TaPt3 (P21/m): calculated and measured properties

Volume. Experiment gives 15.35 Å³/atom (diffraction). Calculations give 15.23 Å³/atom with revPBE+D3, 15.26 Å³/atom with AM05, 15.92 Å³/atom with GGA-PBE, 16.09 Å³/atom with revPBE, 15.85 Å³/atom with MACE-MPA-0 (a learned potential that was trained on PBE), at its own relaxed structure and not DFT's, 15.43 Å³/atom with HSE06, 15.37 Å³/atom with GGA-PBEsol, 15.48 Å³/atom with r2SCANh, 15.26 Å³/atom with MS2, 16.12 Å³/atom with LAK, 15.49 Å³/atom with PBE0, 17.33 Å³/atom with vdW-DF2, 16.11 Å³/atom with BEEF-vdW and 15.59 Å³/atom with r²SCAN.